Calculated properties

WC gives a (112̄0)-oriented surface of TiCrC (space group R3m, no. 160) (thickness t = 10.3 Å) a work function of 3.3 eV. LDA gives a (110)-oriented surface of Ta₃Ni₂ (space group I4/mmm, no. 139) (thickness t = 4.5 Å) a work function of 4.8 eV. PBEsol gives a (110)-oriented surface of Ca₂Ag (space group Pnma, no. 62) (thickness t = 5.3 Å) a work function of 2.9 eV. r2SCAN predicts that a (101)-oriented surface of PtAl₄Ge (space group P4/mmm, no. 123) (thickness t = 13.8 Å) (remark: doubtful) has a work function of 4.0 eV. r2SCAN gives a (101̄0)-oriented surface of TaWGe (space group P6̄2m, no. 189) (thickness t = 12.2 Å) a work function of 4.6 eV. PBEsol gives a (100) film of YMnPdSi2 (about 8 Å thick, with Fe for the outermost Mn) (remark: doubtful) a work function of 4.2 eV. r2SCAN gives a (001) film of Hf4VC5 (about 11 Å thick ({100} on the underlying cubic axes), with Ge for the outermost C) a work function of 4.3 eV. PBEsol predicts that a (110)-oriented surface of Hf₄ZrRh (space group P4/mmm, no. 123) (thickness t = 9.1 Å) has a work function of 4.0 eV. r2SCAN gives a (101̄0)-oriented surface of LaPdAg₂In₄ (space group R3̄m, no. 166) (thickness t = 5.4 Å) a work function of 3.8 eV. rVV10 predicts that a sheet of NbSn₂PtS₈ (space group P2/m, no. 10) (layer number N = 1) (remark: doubtful) has a work function of 5.8 eV. rMS-RPBEl predicts that a sheet of monoclinic VTe₂ (space group C2/m, no. 12) (N = 2 layers) (remark: doubtful) has a work function of 4.6 eV. Experimentally, VTe2 (P-3m1) has a work function of 4.7 eV (film, 1 layer, (001) face, 300 K, synchrotron photoemission). SOGGA predicts that a (001)-oriented surface of Ba₂AuSe (space group Pmmn, no. 59) (thickness t = 9.4 Å) has a work function of 2.3 eV. HSE06 predicts that a (112̄0)-oriented surface of Ti₂GaC (space group R3̄m, no. 166) (thickness t = 7.6 Å) has a work function of 3.1 eV. LDA gives a (100)-oriented surface of Np₂Pd₂In (space group P4/mbm, no. 127) (thickness t = 7.5 Å) (remark: not the ground state) a work function of 3.5 eV. vdW-DF predicts that a (110) film of CaLaCuGa (approx. thickness 10 Å, Mg instead of the outermost Ca) has a work function of 2.9 eV. HSE06 predicts that a (112̄0)-oriented surface of BaAuGe (space group P6̄m2, no. 187) (thickness t = 6.7 Å) has a work function of 3.0 eV.